Calculated properties

1. Zn2HfSnO6 (R3): r²SCAN calculated E$_g$^dir 3.103 eV
2. indium scandium nitride In$_2$ScN$_3$ (Cmc2$_1$): GGA-PBE calculated E$_g$^dir 1.749 eV
3. HgCdSeTe (Pmm2): HSE calculated E$_g$^dir 0.542 eV
4. Cs$_2$Ba$_2$Cl$_5$Br (Cmmm): HSE06@PBE calculated E$_g$^dir 5.710 eV
5. Pb2SSe (R-3m): HSE06@PBE calculated E$_g$^dir 0.718 eV [observed: PbS0.5Se0.5 (alloy, Fm-3m): band gap 0.33 eV (300 K)]
6. chalcopyrite ZnGeAs$_2$: HSE03 calculated E$_g$^dir 0.907 eV [observed: band gap 1.15 eV]
7. Bi$_2$Sb$_2$SeS$_2$Te$_3$, nanosheet: GGA-PBE calculated E$_g$^dir 0.887 eV
8. KInHf2O6 (P4/mmm): HSE calculated E$_g$^dir 1.759 eV
9. Mg6SeTe5 (Cmmm), +2.4% biaxial strain in the (001) plane, other dimensions held: HSE06@PBE calculated E$_g$^dir 1.115 eV
10. barium strontium hafnium oxide (BaSrHf2O6) (Pmm2), ε_biax = +1% in the (100) plane: GGA-PBEsol calculated E$_g$^dir 3.848 eV
11. W$_3$Se$_5$Te, nanosheet: PBE0@PBE calculated E$_g$^dir 2.522 eV
12. SnGeSi$_2$O$_8$ (Cmm2): GGA-PBEsol calculated E$_g$^dir 2.059 eV
13. wurtzite ZnSe (P6$_3$mc): SCAN calculated E$_g$^dir 1.805 eV [observed: band gap 2.8 eV (wurtzite, 0 K, direct)]
14. ZrNF (F$\bar{4}$3m), under uniaxial strain of +1% in the [001] direction, other dimensions fixed: HSE06@PBE calculated E$_g$^dir 5.415 eV
15. lanthanum yttrium oxide LaYO$_3$ (P3m1), P = 2.5 GPa: GW (G₀W₀@PBE) calculated E$_g$^dir 6.277 eV
16. ordered RuGe$_{0.25}$Si$_{0.75}$ (R3): GGA-PBEsol calculated E$_g$^dir 0.286 eV